First-principles data

1. Mg17V6O32 [R-3m], (11-20) surface: DFT-r2SCAN (remark: may be polar) γ_surf 1.6 J/m^2
2. tetragonal PtNi2 [I4/mmm], (103) surface plane: DFT-r2SCAN r2SCAN E_ad(H2O) -0.58 eV, r2SCAN E_ad(NH3) -0.98 eV, r²SCAN relative adsorption energy ΔΔE_ads(H2O − NH3) 0.40 eV
3. monoclinic AlGaO3 [C2/c]: DFT-HSE06 calculated smallest valence-to-conduction band separation at the same k-point 5.11 eV, theoretical density 4.91 g/cm3, E_hull (compound itself excluded from the hull) -2 meV/atom [experiment: AlGaO3 (alloy, R-3c): band gap 6.45 eV (film, XPS energy-loss onset)]
4. triclinic SnZn11Te8Se4 [P1]: r2SCAN+rVV10 volume 27 Å³ per atom
5. Co2Mn4O11 [C2/c]: r2SCAN+U calculated smallest valence-to-conduction band separation at the same k-point 1.24 eV
6. rhombohedral Ga2Mg6As2Se5 [R-3m]: r2SCAN+rVV10 magnetization M 0.0 Bohr magnetons per atom
7. tetragonal Co8Sr3Si4 [I4/mmm]: DFT-r2SCAN volume 18 Å³ per atom
8. MgS [Pnma], (100) surface: DFT-r2SCAN γ_surf 0.6 J/m^2
9. hexagonal Li2O2 [P63/mmc]: DFT-r2SCAN theoretical density 2.39 g/cm3, E_hull (compound itself excluded from the hull) -34 meV/atom, E_coh 3.74 eV atom⁻¹ [experiment: density 2.31 g/cm³]
10. pyrochlore lanthanum zirconate, (111) surface plane: r2SCAN+rVV10 (remark: may be polar) γ_surf 1.7 J/m^2
11. orthorhombic CoSbSe [Pbca]: DFT-HSE06 calculated band gap 1.1 eV
12. Ca2CdZnAs2S [R3m], neutral S vacancy, S-rich: r2SCAN+rVV10 E_form 5.3 eV
13. hexagonal Al3CuY2 [P6_3/mmc]: DFT-r2SCAN modulus of rigidity 60 GPa, E-modulus 147 GPa
14. tetragonal Co4Fe5 [I4/mmm], (107) surface plane: DFT-r2SCAN WF 4.6 eV
15. orthorhombic RhSiTe [Pbca], (001) surface plane: RPBE CO adsorption energy using the revised PBE functional of Hammer, Hansen and Nørskov -0.91 eV
16. orthorhombic FeCu2S3 [Pnma]: DFT-r2SCAN incompressibility 71 GPa
17. MgBe2(PO4)2 [P21/c]: DFT-r2SCAN incompressibility 109 GPa
18. triclinic Cs2S4O13 [P-1]: DFT-HSE06 calculated band gap 7.0 eV
19. YAuO2 [P63/mmc]: DFT-HSE06 minimum vertical separation between the two lowest conduction bands near the CBM (HSE06, up to 5 eV) 0.34 eV
20. orthorhombic V2Th2O9 [Cmce], (100) surface plane, on: anion: r2SCAN+U ΔE_H* (anion site) -0.06 eV
21. NaMo2(PO4)3 [C2]: r2SCAN+U volume 13 Å³ per atom [experiment: NaMo2(PO4)3 (R-3c): volume 13.14 Å³/atom (diffraction)]
22. monoclinic TaTi2N3 [C2/m], (10-1) surface plane: DFT-r2SCAN WF 2.9 eV
23. orthorhombic ordered Ga0.5Al0.5As [Pna2_1]: a search for surface states (r2SCAN) (remark: may differ on a face or cut of like energy) calculated surface band gap 1.45 eV
24. monoclinic TaMg4Cu6AsO12 [C2/m]: DFT-HSE06 calculated band gap 2.7 eV
25. hexagonal Hg2Ag [P6_3/mmc]: r2SCAN+rVV10 theoretical density 13.53 g/cm3, E_coh 1.51 eV atom⁻¹, total DOS at the Fermi energy 0.26 per eV per atom
26. tetragonal zirconium silicon selenide [P4/nmm]: DFT-PBEsol modulus of rigidity 81 GPa, E-modulus 197 GPa
27. triclinic FeVO4 [P-1]: r2SCAN+U calculated band gap 2.6 eV [experiment: optical gap 2.1 eV]
28. tetragonal InOs4TaHf2 [P4/mmm]: DFT (LDA) incompressibility 267 GPa
29. trigonal Mo3TiC4 [P-3m1], (10-11) surface plane: DFT-r2SCAN γ_surf 2.4 J/m^2
30. tetragonal strontium diazenide [I4/mmm]: r2SCAN+rVV10 maximum on-site magnetic moment 0.26 μB, μ_0M 0.00 T, magnetic energy difference ΔE = E_other − E_FM (lowest-energy other order) -60 meV per magnetic atom
31. monoclinic Mg5CsH11 [P2_1]: r2SCAN+rVV10 modulus of rigidity 18 GPa, E-modulus 45 GPa
32. monoclinic Bi2Na3O6 [P2]: a learned potential, on a structure that the potential relaxed and DFT didn't volume after relaxation with a machine-learning interatomic potential instead of DFT 14.30 Å³ per atom, E_f (MLIP energy and geometry, not DFT-relaxed) -1.340 eV atom⁻¹, MLIP energy above competing phases (MLIP-relaxed structure, no DFT relaxation) 59 meV/atom